Q: What does DFT-PBE give for a (110)-oriented surface of orthorhombic lithium bismuth iodide (LiBiI₄) [No. 74] (9.4 Å film)?
A: The electron affinity is 4.39 eV.

Q: What does r²SCAN+rVV10 give for a sheet of r-BN [R3m] (3 layers) (remark: doubtful)?
A: The electron affinity is 1.06 eV.
As measured, BN (cubic, F-43m) has an electron affinity of -0.3 eV.

Q: What does DFT (LDA) give for a (001)-oriented surface of karrooite (magnesium dititanate) [No. 63] (15.2 Å film)?
A: The electron affinity is 4.51 eV.

Q: What does TPSS give for a 2D sheet of trigonal GeSSe [No. 156] (1 layer) (remark: doubtful)?
A: The electron affinity is 5.86 eV.

Q: What does r²SCAN+D3(BJ) give for a sheet of Bi2Te3 [R-3m] (2 layers)?
A: The electron affinity is 4.31 eV.
As measured, Bi2Te3 (R-3m) has an electron affinity of 5.2 eV.

Task: estimate the DFT-PBEsol result for a (100)-oriented surface of monoclinic lithium gallium aluminum oxide (Li₃GaAl₂O₆) [No. 12] (8.7 Å film).
Answer: electron affinity 2.66 eV

Q: What does DFT-PBEsol give for the (11-20) surface of HgZnSSe [P3m1] (8.0 Å film)?
A: The electron affinity is 4.36 eV.

Task: estimate the DFT-r2SCAN result for a (010)-oriented surface of orthorhombic zirconium hafnium oxide (ZrHfO₄) [No. 59] (5.3 Å film).
Answer: electron affinity 1.93 eV

Q: What does r²SCAN+rVV10 give for a 2D sheet of 1T-hafnium(IV) selenide (3 layers)?
A: The electron affinity is 5.10 eV.

Q: What does HSEsol give for a 2D sheet of trigonal BiTeI (bismuth tellurium iodide) [No. 156] (2 layers) (remark: doubtful)?
A: The electron affinity is 3.88 eV.

Q: What does DFT-PBE give for a (112̄0)-oriented surface of rhombohedral CdSnPSb [No. 160] (8.7 Å film)?
A: The electron affinity is 4.35 eV.

Task: estimate the AM05 result for a (112̄0)-oriented surface of rhombohedral indium gallium aluminum arsenide (InGa₂AlAs₄) [No. 160] (10.3 Å film).
Answer: electron affinity 3.97 eV

Q: What does PW91 give for the (11-20) surface of Sc2O3 [R3m] (10.2 Å film)?
A: The electron affinity is 1.06 eV.

Q: What does DFT-PBEsol give for the (11-20) surface of MgSnN2 [R3m] (6.8 Å film)?
A: The electron affinity is 4.71 eV.

Task: estimate the optB88-vdW result for a (110)-oriented surface of zinc-blende SiGe (9.8 Å film, hydrogen-capped).
Answer: electron affinity 3.42 eV

Task: estimate the HSE06@PBE result for a (100)-oriented surface of β-gallium sesquioxide (6.0 Å film).
Answer: electron affinity 4.44 eV
When it is measured, the electron affinity is 4 eV (single crystal, (100) face, photoemission spectroscopy).